We ran PET-OMAD-S+D3(BJ) (machine-learned potential) on Zn$_5$Se$_4$Te in I$\bar{4}$m2 ((100) in-plane biaxial strain of +1%) (remark: without LO-TO splitting) and found that its highest phonon wavenumber at q = 0 (without LO–TO splitting) is 237 1/cm.

We ran HSE06 on W$_4$TaTi in Cmmm and found that its E$_f$ is -0.07 eV per atom.

When Ta$_2$NiS$_2$O$_4$ in Cm is calculated with HSE06, the net magnetic moment μ is 0.22 Bohr magnetons per atom.

We ran LDA on CaHg4S3Te2 in R3m (remark: doubtful: it includes the strain energy of another functional's geometry) and found that its E$_f$ is -0.36 eV per atom.

We ran PBEsol+DMFT on NiCoZrSi$_2$ in I$\bar{4}$m2 (+1% uniaxial strain parallel to [001]) and found that its maximum PM-phase persistent d-shell moment is 0.381 μ_B, its largest instantaneous d-shell magnetic moment is 1.381 μ_B and its mass enhancement m*/m is 1.462.

When Cr3N in P6322 (-3% biaxial strain in the (0001) plane) is calculated with PET-OMat-S (machine-learned potential), the minimum optical phonon frequency ω$_{min}$ at the Γ point (imaginary modes negative) is 125.3 1/cm.

When PtZrS$_2$Se$_2$ in P$\bar{3}$m1 is calculated with LDA (VWN), the theoretical minimum vertical band gap is 0.688 eV.

We ran PET-OMat-S (machine-learned potential) on SnHgPb$_3$S$_5$ in R3m and found that its volume per atom is 25.5 Å³ per atom.

When SnMgO$_2$ in I4mm ((100) in-plane biaxial strain of -0.5%) is calculated with HSE06+D3, the minimum optical phonon frequency ω$_{min}$ at the Γ point (imaginary modes negative) is 221.8 1/cm.

We ran G0W0+BSE on Sc$_2$MgGeO$_6$ in R3 and found that its lowest direct exciton binding energy is 0.741 eV, its lowest bright exciton energy is 6.677 eV and its refractive index at λ = 589 nm from the Bethe–Salpeter equation is 1.992.

When ZnMgCdTe$_3$ in Cc is calculated with PBEsol+D3, the harmonic mean of the directional hole effective masses is 0.252 m0 and the alloy formation enthalpy from the Cc parent compounds CdZn$_2$Te$_3$ and CdMg$_2$Te$_3$ is 4.569 meV/atom.

When NbV2Si6 in C222 is calculated with PBEsol, the intrinsic resistivity at 300 K is 42.4 uOhm cm.

We ran optB88-vdW on Y4GaN5 in Immm (remark: doubtful: it includes the strain energy of another functional's geometry) and found that its E$_f$ is -1.59 eV per atom.

We ran G0W0+BSE on Ga$_2$Mg$_3$O$_6$ in R3m (-2.4% biaxial strain parallel to (0001), zero out-of-plane strain) and found that its refractive index at λ = 589 nm from the Bethe–Salpeter equation is 1.805.

When Al$_6$GaN$_3$As$_4$ in C2/m is calculated with PET-OMat-S (machine-learned potential), the compression modulus is 76 GPa.

We ran PBEsol on Pt2CuIn in Cmmm and found that its mass density is 15.46 g/cm3, its average nearest-neighbor distance is 2.746 angstrom, its unit-cell parameter a is 5.671 angstrom, its b is 7.362 angstrom, its c-axis length is 2.926 angstrom and its ⟨d$_{NN}$⟩ (In site, 12-fold coordination) is 2.791 angstrom.

When AuPdSrSi$_2$ in I$\bar{4}$m2 (+2.4% strain along the [110] axis, no transverse cell relaxation) is calculated with LDA (VWN), the theoretical band-gap energy is 0.00 eV.

We ran PET-OMat-S (machine-learned potential) on hcp iridium ((11$\bar{2}$0) in-plane biaxial strain of +1.2%) and found that its strain energy is 7.523 meV/atom and its average in-plane stress (tensile positive) is 6.812 GPa.

We ran HSEsol+SOC on B19 MoIr in Pmma (+2% biaxial strain in the (001) plane) and found that its near-Fermi-level density of states (DOS, window half-width ≈ 0.2 eV) is 0.519 states/eV per atom, its average v$_F$ is 6.345 10⁵ m/s, its strain energy is 26.43 meV/atom and its average in-plane stress (tensile positive) is 14.34 GPa.

We ran HSE06 on Al$_2$BaPo$_4$ in I422 and found that its electron band mass is 0.27 m0.

We ran PBEsol on GaIn$_2$Sc$_2$N$_5$ in R3m and found that its volume per atom is 11.4 Å³ per atom.

We ran HSE06 on IrV$_2$C in R3m and found that its volume per atom is 11.2 Å³ per atom.

We ran MACE-MPA-0 (machine-learned potential) on Hg$_4$MgSe$_2$Te$_3$ in R3m and found that its single-crystal elastic constant C44 is 11.18 GPa, its Poisson's ratio from the Hill-averaged bulk and shear moduli is 0.334, its isotropic aggregate V$_P$ is 2.871 km/s, its transverse sound velocity v$_t$ of the polycrystalline aggregate is 1.433 km/s and its Θ$_D$ (elastic) is 147.4 K.

When SnSi$_3$ in Cmcm ((001) in-plane biaxial strain of -1%) is calculated with SG4, the volume per atom is 22.5 Å³ per atom.

We ran PBEsol on Al$_3$Ga$_2$P$_3$As$_2$ in R3m ((0001) in-plane biaxial strain of -1%) and found that its static ε$_r$ is 11.9.

We ran PET-OMAD-S (machine-learned potential) on Pb$_4$SeTe$_3$ in P4/mmm and found that its volume per atom is 32.3 Å³ per atom.

We ran r²SCAN on wurtzite zinc sulfide (+1.5% uniaxial strain parallel to [1$\bar{1}$00]) and found that its average transverse strain is -0.426 %.

When marcasite-type ruthenium diantimonide is calculated with HSE06, the volume per atom is 21.0 Å³ per atom. As measured, RuSb2 (Pnnm) has a volume of 21.05 Å³/atom (diffraction).

We ran MACE-MPA-0 (machine-learned potential) on Li2BaHfO4 in I-42m and found that its compression modulus is 64 GPa.

We ran revTPSS on gallium monoxide (GaO) in Immm and found that its theoretical band-gap energy is 1.87 eV.

We ran HSE06 on Ga5As4Sb in Imm2 and found that its theoretical minimum vertical band gap is 0.911 eV.

When ZnNb$_4$C$_2$S in P$\bar{6}$m2 is calculated with PBEsol, the minimum optical phonon frequency ω$_{min}$ at the Γ point (imaginary modes negative) is 89.44 1/cm, the ρ$_{ph}$(300 K) in the ab plane is 37.76 uOhm cm, the c-axis ρ$_e$-ph at 300 K is 47.90 uOhm cm, the λ is 0.593 and the mean free path of electrons at 300 K is 3.720 nm.